HSE06+D3(BJ) run on InAl2Se3 (space group C2/m), on the lattice of InAl2Te3 finished: calculated smallest direct gap = 1.877 eV
hybrid DFT (HSE06) run on TiReSn2S8 (space group C2/m, No. 12) finished: density of states within about 0.4 eV of the Fermi level = 0.355 states/eV per atom
PET-OMat-S (machine-learned potential) run on CuRh3 (space group P4/mmm, No. 123) finished: shear modulus (Hill average) = 105.0 GPa, Young's modulus (Hill average) = 270.1 GPa, elastic constant C11 = 367.5 GPa, elastic constant C12 = 123.7 GPa, elastic constant C13 = 164.6 GPa, elastic constant C33 = 264.7 GPa
PET-OMat-S (machine-learned potential) run on ZnCu2Cl4 (space group I-42m, No. 121), external pressure of 16 GPa finished: volume = 16.7 Å³ per atom
GW (G₀W₀@r²SCAN) run on LiGaS2 (space group I-42d, No. 122) finished: calculated smallest direct gap = 4.884 eV [experimental value: LiGaS2 (Pna21): optical gap = 4.02 eV (at 80 K, from a Tauc plot of absorption, on a single crystal)]
SevenNet-l3i5 (machine-learned potential) run on Mg2CuPt3Zn6 (space group Imm2) finished: transverse speed of sound in a polycrystal = 1.806 km/s, elastic Debye temperature = 238.8 K
DFT (PBEsol) run on ZrNbVN3 (space group Cm, No. 8), in the TaNbVN3 lattice finished: density of states within about 0.2 eV of the Fermi level = 0.473 states/eV per atom, Drude plasma energy (mean over directions) = 2.960 eV, resistivity times mean free path, ρλ (mean over directions) = 16.67 10⁻¹⁶ Ω m²
MS-B86bl run on BaCuO2 (space group Cmmm, No. 65) finished: density of states within about 0.4 eV of the Fermi level = 0.195 states/eV per atom
WC run on RuAl (space group I41/amd, No. 141), in the RuPt lattice finished: density of states within about 0.2 eV of the Fermi level = 1.149 states/eV per atom, mean Fermi velocity = 2.837 10⁵ m/s
DFT-LDA run on ScSbSe (space group P4/nmm, No. 129) finished: volume = 22.7 Å³ per atom
DFT (r2SCAN) run on Ga4AlN2As3 (space group R3m, No. 160), in the Ga4AlN2P3 lattice finished: lowest optical phonon at the zone centre (negative if imaginary) = 43.19 cm⁻¹
hybrid DFT (HSE06) run on HfTiMo2N4 (space group P2/m) finished: density of states within about 0.2 eV of the Fermi level = 0.226 states/eV per atom
hybrid DFT (HSE06) run on Ca2AlSbO6 (space group C2/m, No. 12) finished: density = 4.893 g/cm³, mean distance to the nearest neighbour = 1.999 Å, lattice constant a = 9.287 Å, lattice constant b = 5.387 Å, lattice constant c = 5.400 Å, β of the conventional cell = 125.3 °
optB86b-vdW run on L12 PtPd3 (space group Pm-3m) finished: volume = 15.0 Å³ per atom
DFT (PBEsol) run on RbYIn2F6 (space group R3) (remark: doubtful) finished: volume = 21.2 Å³ per atom
PET-OMat-S (machine-learned potential) run on Ba2N2I (space group C2/c, No. 15), in the Ba2N2Br lattice finished: lowest optical phonon at the zone centre (negative if imaginary) = 58.59 cm⁻¹
DFT (r2SCAN) run on K2CdSiTe4 (space group I-42m, No. 121) finished: static permittivity = 9.6
HSE06+D3(BJ) run on TiSn2S3Se3 (space group P3m1) (remark: doubtful: it includes the strain energy of another functional's geometry) finished: energy of formation = -0.77 eV per atom
hybrid DFT (HSE06) run on AgHg2GaSe4 (space group I-42m) finished: calculated smallest direct gap = 0.560 eV
r²SCANh run on FeAsF6 (space group R-3, No. 148) (remark: not the ground state) finished: volume = 13.5 Å³ per atom
DFT (r2SCAN) run on Ga2AlBP4 (space group R3m, No. 160) finished: energy of formation = -0.38 eV per atom
DFT-LDA run on WPd6Zn (space group P4/mmm, No. 123) finished: density of states within about 0.2 eV of the Fermi level = 0.383 states/eV per atom
DFT (PBEsol) run on MoCu2Al (space group P4/mmm) finished: resistivity at 300 K = 20.2 μΩ cm
hybrid DFT (HSE06) run on WZr2TiN4 (space group Pmm2) finished: energy of formation = -1.32 eV per atom
DFT (r2SCAN) run on KLaSe2 (space group P-3m1, No. 164) finished: mean electron mass = 0.86 electron masses
r²SCAN+D3(BJ) run on BeCdSe2 (space group P-4m2, No. 115) finished: volume = 22.1 Å³ per atom
RS-DDH run on PbTiO3 (space group P21/m) finished: calculated band gap = 4.46 eV
rVV10 run on Sb2Se2Te (space group R3m) finished: volume = 30.1 Å³ per atom [experimental value: volume = 28.79 Å³/atom (diffraction)]
DFT (r2SCAN) run on LaCu2GeSi (space group I4mm) finished: density = 6.942 g/cm³, mean distance to the nearest neighbour = 2.580 Å, lattice constant a = 4.180 Å, lattice constant c = 10.04 Å, mean distance from the Cu site to its 4 nearest neighbours = 2.444 Å
r²SCAN-L run on Rh2CuAl3 (space group Cmmm, No. 65) finished: energy of formation = -0.77 eV per atom
hybrid DFT (HSE06) run on SrMg2Sn2 (space group I4/mmm, No. 139), +1.2% [110] uniaxial strain finished: calculated band gap = 0.00 eV
DFT (PBEsol) run on MgNi2O3 (space group C2/m) finished: elastic Debye temperature = 645.1 K